First-principles data

compound & space group & system & theory & remark & result & experiment \\
\hline
CuBSe₂ & Pna2₁, #33 & - & HSE06 & - & static dielectric constant 8 & - \\
K₄(O₂)Br₂ & I4/mmm, #139 & - & r²SCAN+rVV10 & - & bulk modulus 21 GPa & - \\
Zn2GeSiN4 & I-4 & carriers: electrons & PBEsol, with HSE06's band energies & - & electron mobility from full matrix elements, along the best axis 680 cm²/(V s); electron mobility in the basal plane, where the crystal is tetragonal, trigonal or hexagonal 670 cm²/(V s); electron mobility along c, where the crystal is tetragonal, trigonal or hexagonal 680 cm²/(V s); weighted electron mobility, the mobility times the density-of-states mass to the power 3/2 99 cm²/(V s); momentum relaxation time of electrons 110 fs; size of the Seebeck coefficient with 10¹⁸ electrons per cm³, by that model 280 μV/K & - \\
LiTaN₂ & I-42d, #122 & - & HSE06 & - & calculated least direct gap 3.50 eV & - \\
Ga3GeAs3 & R3 & (3-1-24) surface & r2SCAN & - & surface energy 0.8 J/m2 & - \\
SrSc₄O₆ & Cmcm, #63 & - & r²SCAN, from the Fermi surface & - & mean plasma frequency 2.74 eV & - \\
Lu₂CdO₄ & Fd-3m, #227 & - & r2SCAN & - & volume 15 Å³/atom & - \\
LiGa6Si & R-3m & - & r2SCAN & - & bulk modulus 61 GPa & - \\
Cu₄SnP₁₀ & R3m, #160 & temperature: 300 & r2SCAN & - & lattice thermal conductivity along c at 300 K by the Boltzmann equation in r2SCAN 2.59 W/(m K) & - \\
LaBiFe₂O₆ (11-20) surface & R3, #146 & - & r²SCAN+U & - & surface energy 1.2 J/m2 & - \\
BaAuScTe₃ & Cmcm, #63 & - & r2SCAN & - & volume 31 Å³/atom & - \\
La₄NdO₃ & P6₃/mmc, #194 & - & r2SCAN & - & shear modulus 32 GPa; Young's modulus 82 GPa & - \\
VP₂O₇ & P2₁/c, #14 & - & r2SCAN & - & volume 15 Å³/atom & VP2O7 (P21): volume = 12.38 Å³/atom (diffraction) \\
KNbO₃ (potassium metaniobate) & Cc, #9 & - & r2SCAN & without LO-TO splitting & highest zone-center phonon 855 cm-1 & KNbO3 (orthorhombic perovskite, Amm2): highest zone-centre phonon = 600 cm⁻¹ (ceramic, 300 K, Raman) \\
Sc3HfN4 & Pm-3m & - & r2SCAN & - & volume 11 Å³/atom & - \\
ordered Hf₀.₂₅Zr₀.₇₅N & P-3m1, #164 & spin-orbit: if heavy & the bands' velocities (r²SCAN, with PBEsol's spin-orbit correction) & - & plasma energy in r2SCAN, with any correction for spin-orbit coupling 2.03 eV & - \\
Cr4Al & R-3m & temperature: 300 & HSE06 & without scattering by spins & lattice thermal conductivity in its best direction at 300 K by the Boltzmann equation in HSE06 40.77 W/(m K); mean lattice thermal conductivity with one isotope of each element at 300 K by the Boltzmann equation in HSE06 46.08 W/(m K); lattice thermal conductivity along a at 300 K by the Boltzmann equation in HSE06 40.77 W/(m K); lattice thermal conductivity along b at 300 K by the Boltzmann equation in HSE06 40.77 W/(m K); lattice thermal conductivity along c at 300 K by the Boltzmann equation in HSE06 39.87 W/(m K) & - \\
tetragonal strontium molybdate(VI) & - & - & r2SCAN & - & shear modulus 35.6 GPa; Young's modulus 92 GPa & shear modulus = 33 GPa, Young's modulus = 87 GPa \\
Sc₃O₄ & Fd-3m, #227 & - & PBEsol & - & magnetic moment 0.0 μB/atom & - \\
Ba₃InAsP₂ & Cmce, #64 & light: sun, lifetime: 1, gap: HSE06, bands: semilocal & AMSET (on r²SCAN's bands) & - & mobility of electrons in the cell 18.3 cm²/(V s); mobility of holes in the cell 10.2 cm²/(V s) & - \\
YHS & P63/mmc & - & r²SCANh & - & calculated least direct gap 3.06 eV; density 4.46 g/cm³; energy above competing phases 10 meV/atom & - \\
MgNbB₄ & P6/mmm, #191 & spin-orbit: if heavy & isotropic Eliashberg theory in r²SCAN & - & superconducting temperature by isotropic Eliashberg theory in r2SCAN, with any correction for spin-orbit coupling 7.9 K & - \\
Li₆C₃Cl₂ & P2₁/c, #14 & - & r2SCAN & - & Debye mean of the sound speeds 4.02 km/s; highest sound speed in any direction 7.12 km/s; lowest sound speed in any direction 3.07 km/s; acoustic impedance of a polycrystal 11.3 MRayl; least lattice thermal conductivity at 300 K by Cahill's model 1.16 W/(m K) & - \\
Sc₃HfTe₄ & P-3m1, #164 & - & r2SCAN & - & shear modulus 34 GPa; Young's modulus 88 GPa & - \\